formula; space group; case; method; volume per atom [Å³/atom]; measured
orthorhombic CsPbBr3; Amm2; uniaxially strained by -1.2% along [010]; PBEsol; 38.9; unstrained CsPbBr3 (Pnma): volume 39.83 Å³/atom (diffraction)
tetragonal NbWAl6; P4/mmm; at 12 GPa; PBEsol; 14.2; -